orthorhombic HgI2 [Pna2_1]
functional: r²SCAN+D4 with independent particles and r²SCAN+D4's gap
independent-particle electronic dielectric constant: 5.66
spread in the absorption edge across light polarizations: 0.05 eV

trigonal K5Li5Sb2 [P3m1]
functional: r²SCAN
total magnetic moment per atom: 0.00 Bohr magnetons per atom

monoclinic Pr2ScIrO6 [P2_1/c]
functional: r²SCAN
electronic contribution to the dielectric constant: 5.43
minimum optical vibrational frequency: 79 cm^-1
frequency of the highest optical mode at the Γ point (LO–TO splitting included): 687 cm^-1
highest principal index of refraction: 2.36
largest principal Born effective charge of Sc: 4.79 e

hexagonal YRh4Be6 [P-6m2]
functional: r²SCAN
ΔHf: -0.37 eV atom⁻¹

B2 TaRu
functional: r²SCAN
ΔHf: -0.33 eV atom⁻¹

orthorhombic Li2Si3B2O10 [Fdd2]
functional: r²SCAN
mean atomic volume: 10.1 Å³ per atom

tetragonal TlCu2S2 [I4/mmm]
functional: r²SCAN+rVV10
mean atomic volume: 18.8 Å³ per atom
measured: volume 19.09 Å³/atom (diffraction)

Rb2AgSbCl6 [Fm-3m]
functional: r²SCAN+rVV10, calibrated
IS (121Sb): -10.37 mm/s